First-principles data

1. SnWO5 (I4mm): HSE06 hybrid DFT computed electronic band gap 3.57 eV
2. half-Heusler ScNiSb (F4̄3m, no. 216): rSCAN computed electronic band gap 0.36 eV; vs observed: band gap 0.38 eV (Arrhenius fit of resistivity)
3. HfNiGeSi (Pm, no. 6), in the TiNiGeSi lattice: DFT (PBEsol) computed electronic band gap 0.00 eV
4. WMo₃S₃Te₅ (Cm, no. 8): HSEsol computed electronic band gap 0.89 eV
5. MgZnO2 (P3m1), at 5 GPa: DFT (PBE) computed electronic band gap 1.81 eV; vs observed: Mg0.5Zn0.5O (alloy): band gap 4.5 eV (film, metastable solid solution)
6. Ga4TeSe2S (P3m1), +0.5% uniaxial strain along [11-20]: PBE0@PBE computed electronic band gap 1.66 eV
7. TiCo6Ge6 (P6/mmm), -2% biaxial strain in the (11-20) plane: TPSS computed electronic band gap 0.00 eV
8. FeSi-type osmium monosilicide (P2₁3, no. 198): HSE06@PBE computed electronic band gap 0.97 eV; vs observed: band gap 0.34 eV (cubic FeSi type, 300 K)
9. NaLiSiH6 (F-43m), -0.5% uniaxial strain along [111]: GW (G0W0 from PBE) computed electronic band gap 3.84 eV
10. copper(II) sulphide (CuS) (Fm3̄m, no. 225), in the CuSe lattice: rSCAN computed electronic band gap 0.00 eV
11. MnBiSbTe₄, isolated sheet: MS2 computed electronic band gap 0.60 eV
12. WMoTe₄, isolated sheet: HSE06@PBE computed electronic band gap 1.68 eV